Ti3Ir2Ga3 in P-62m, neutral antisite Ti on the Ga sublattice, 24-atom cell, from the pure elements by r2SCAN → E_form 0.96 eV
Y2TeSe in P63/mmc by r2SCAN (remark: doubtful: it includes the strain energy of another functional's geometry) → heat of formation -1.82 eV per atom
LiSrAs in Pnma by PET-OMAD-S (machine-learned potential) → cell volume per atom 22.5 Å³/atom [expt.: volume = 23.13 Å³/atom (295 K, diffraction)]
(101)-oriented ZrNb4Mn5 surface in P4/mmm, 11.9 Å film by WC → net spin moment 0.35 μ_B/atom
LiLaRhSi2 in F222 by PBEsol (remark: doubtful: it relaxed to a cell whose proportions differ from the given one's by over 8%) → θD from elastic constants 387.1 K
ScNbC2 in P63/mmc by PBEsol → lowest Γ-point phonon frequency excluding acoustic modes (imaginary reported as negative) 142.6 1/cm
NaMgAsO4 in I-4, substitutional Si impurity at the As site, 1 in 5 by r2SCAN+rVV10 → total spin moment ms of the cell 1 Bohr magnetons, largest single-site spin moment (m_max) 0.211 Bohr magnetons
K2Sb2SeTe3 in P1, neutral antisite Se on the Sb sublattice (site 1 of 2), 32-atom cell, from the pure elements by PET-OMat-S (machine-learned potential) → E_form 1.02 eV
Ba2Al7Ge in P-4m2, neutral Ge vacancy, 40-atom cell by r2SCAN → near-Fermi-level density of states (DOS, window half-width ≈ 0.4 eV) 0.277 states/eV per atom
Tl4Cr2F2I3Cl3 in C2 by PBEsol → heat of formation -1.08 eV per atom
(001)-oriented LaBiO4 surface in C2/c, 4.1 Å film by PBEsol → γ_surf 0.62 J/m2
(001)-oriented dipotassium hexabromoosmate surface in C2/m, 11.9 Å film by HSE06 → net spin moment 0.22 μ_B/atom
MoWOsTe4 in P-1 by CAM-B3LYP → theoretical E_gap 3.12 eV
HfZr5N6 in P-6m2, neutral vacant N site (site 1 of 3), 48-atom cell by PBEsol → near-Fermi-level density of states (DOS, window half-width ≈ 0.4 eV) 0.283 states/eV per atom
Mn2FePtNiPd7 in Cm by PET-OMat-S (machine-learned potential) → cell volume per atom 14.6 Å³/atom
Ca3Ir2Si4 in C2/m, neutral Ir-on-Si antisite (next to 3 Ir), 27-atom cell, from the pure elements by PET-MAD-S 1.6 (machine-learned potential) → E_form 2.06 eV